Simulation summary

* cadmium manganese telluride (CdMn2Te3) (P3m1), -2% [0001] uniaxial strain: PBEsol electronic density of states near the Fermi level (within about 0.4 eV) 0.321 states/eV per atom, largest local magnetic moment (spin contribution) 4.156 μB
* fct FePt, (001)-plane biaxial strain: +1%: PW91 net magnetization 1.60 μB/atom; vs experiment: unstrained FePt (P4/mmm): net moment = 1.7 μB/atom
* BaZrIn6 (P4/mmm): PBEsol V/N 25.3 Å^3/atom
* yttrium barium copper oxide (YBa2Cu3O7) (Pmmm): PET-OMat-S (machine-learned potential) V/N 13.7 Å^3/atom; vs experiment: volume = 13.28 Å³/atom (diffraction)
* β-quartz GeO2 (P6222): r2SCAN (remark: doubtful) hole conductivity effective mass (directional harmonic mean) 3.505 m0
* 1T-PtS2: LDA+SOC calculated E_g 0.54 eV; vs experiment: band gap = 0.95 eV (layer-type structure)
* cubic SrTiO3 (Pm-3m), -4.5% biaxial strain in the (001) plane, other dimensions held: WC E_strain 80.40 meV/atom, average in-plane stress (tensile positive) -27.09 GPa
* Zr3Si3N8 (Pm): PBEsol (remark: doubtful) electron effective mass m* 1.30 m0
* CsLuMn2O6 (P-6m2), at 6 GPa: PBE net magnetization 0.57 μB/atom
* GaB3N2P2 (Imm2), +0.8% biaxial strain in the (010) plane: PBE+D3(BJ) lattice parameter a 3.025 Å, lattice constant b 14.73 Å, c lattice constant 5.133 Å, density 2.789 g/cm3, avg. NN distance r_NN 1.710 Å, smallest first-neighbour distance of nitrogen 1.435 Å
* tin iron niobium oxide (Sn2FeNbO6) (Pmm2): PET-OMat-S (machine-learned potential) lowest zone-center optical phonon frequency (negative if imaginary) -107.6 1/cm
* Ti2SiGe (Pmmm), shear strain of +3.38% between the [001] and [010] directions: PBEsol calculated E_g 0.00 eV
* SbNbC2 (P63mc): r2SCAN V/N 19.5 Å^3/atom
* indium scandium oxide (InScO3) (R-3c): PBEsol electron effective mass m* 0.34 m0
* zirconium tantalum tin selenide (ZrTaSnSe6) (P3m1), +1% [11-20] uniaxial strain: r²SCAN+D3(BJ) lattice parameter a 3.705 Å, c lattice constant 18.57 Å, density 6.465 g/cm3, avg. NN distance r_NN 2.660 Å, smallest first-neighbour distance of tantalum 2.632 Å, maximum first-shell Ta–neighbour separation r_max 2.640 Å
* cadmium zinc oxide (CdZnO2) (P3m1), (0001)-plane biaxial strain: +2.4%: PET-OMAD-S (machine-learned potential) lowest zone-center optical phonon frequency (negative if imaginary) 70.38 1/cm